We ran DD-r²SCANH with spin-orbit coupling on tetragonal K4LiMg2GaAs4 (I-42m) and found that its theoretical VBM–CBM gap is 2.27 eV.

When hexagonal B11C12N9 (P-6m2) is calculated with HSE06, the theoretical VBM–CBM gap is 1.45 eV.

We ran HSEsol on PdSb32O47 (P1) and found that its theoretical VBM–CBM gap is 2.21 eV.

We ran r²SCAN on tetragonal lutetium niobium oxide LuNbO4 (I41/amd) and found that its theoretical VBM–CBM gap is 4.50 eV.

When monoclinic rhodium germanide RhGe (P21/c) is calculated with r²SCAN, the theoretical VBM–CBM gap is 0.00 eV. When RhGe (P213) is measured, the band gap is 0 eV (a metal, no gap).

We ran DD-r²SCANH on monoclinic BeSi34B2C36 (Cm) and found that its theoretical VBM–CBM gap is 3.10 eV.

We ran HSE06 on monoclinic Ag3Al2Si3BO12 (C2) and found that its theoretical VBM–CBM gap is 4.14 eV.

When tetragonal cesium iridium aluminum germanide CsIr4Al3Ge (P4/nmm) is calculated with HSE06, the theoretical VBM–CBM gap is 0.00 eV.

When rhombohedral potassium copper sulfide K3CuS2 (R-3c) is calculated with HSE06, the theoretical VBM–CBM gap is 3.38 eV.

We ran HSE06 with spin-orbit coupling on wurtzite-stannite Cu2CdGeS4 (Pmn21) and found that its theoretical VBM–CBM gap is 1.67 eV. Measurements on Cu2CdGeS4 (Pmn21) find a band gap of 2.05 eV (orthorhombic).

When trigonal Ag2HfTeO6 (P-31c) is calculated with HSE06, the theoretical VBM–CBM gap is 1.84 eV.

When monoclinic aluminum hafnium oxide Al2HfO5 (P2/m) is calculated with HSE06, the theoretical VBM–CBM gap is 5.62 eV.